DFT results

Calculations on Pb2HfZrO6 (P4/mmm) (at 16 GPa) with LDA (remark: without LO-TO splitting) yield an ω_max(Γ) of 891 cm^-1.

With BLYP, we obtain for AgInOS (R3m) (remark: without LO-TO splitting) an ω_max(Γ) of 307 cm^-1.

With GGA-PBEsol, we obtain for Ru2Ni (Fm-3m) (remark: without LO-TO splitting) an ω_max(Γ) of 284 cm^-1.

With PET-OMAD-S (machine-learned potential), we obtain for HgInGaTe4 (I-4) (+2.25% biaxial strain in the (001) plane) (remark: without LO-TO splitting) an ω_max(Γ) of 202 cm^-1.

Calculations on TiO2 (P42/nmc) (at 2 GPa) with PET-MAD-S 1.6 (machine-learned potential) (remark: without LO-TO splitting) yield an ω_max(Γ) of 673 cm^-1. As measured, TiO2 (rutile, P42/mnm) at ambient pressure has a highest zone-centre phonon of 826 cm⁻¹ (B2g, highest Raman-active mode).

With LDA, we obtain for NaLiS2 (P63/mmc) (remark: without LO-TO splitting) an ω_max(Γ) of 482 cm^-1.

Calculations on CuAlC2O6 (R-3) with MACE-MPA-0 (machine-learned potential) (remark: without LO-TO splitting) yield an ω_max(Γ) of 1355 cm^-1.

Calculations on TiWS2Se2 (P-6m2) with GFN1-xTB (tight binding) (remark: without LO-TO splitting) yield an ω_max(Γ) of 345 cm^-1.

With GGA-PBE, we obtain for CsAuSe (Cmcm) (+1.2% uniaxial strain along [100]) (remark: without LO-TO splitting) an ω_max(Γ) of 222 cm^-1.

With GGA-PBEsol, we obtain for cubic perovskite BaMoO3 (remark: without LO-TO splitting) an ω_max(Γ) of 561 cm^-1.

Calculations on epsilon-FeSi with r²SCAN (remark: without LO-TO splitting) yield an ω_max(Γ) of 489 cm^-1. Experimentally, it has a highest zone-centre phonon of 454 cm⁻¹ (cubic B20, single crystal, 4 K, far-infrared reflectivity).

Calculations on TaCoCu (Imma) with EAM (force field) (remark: without LO-TO splitting) yield an ω_max(Γ) of 405 cm^-1.

With MACE-MPA-0 (machine-learned potential), we obtain for SnAl2HfO6 (P4/mmm) (remark: without LO-TO splitting) an ω_max(Γ) of 859 cm^-1.

Calculations on Zr3N4 (I-43d) with SevenNet-0+D3(BJ) (machine-learned potential) (remark: without LO-TO splitting) yield an ω_max(Γ) of 728 cm^-1.

Calculations on anti-NiAs-type NbN with MACE-MPA-0 (machine-learned potential) (remark: without LO-TO splitting) yield an ω_max(Γ) of 613 cm^-1.

With r²SCAN, we obtain for AlNbO4 (Pbcn) (+2.4% biaxial strain in the (001) plane) (remark: without LO-TO splitting) an ω_max(Γ) of 828 cm^-1.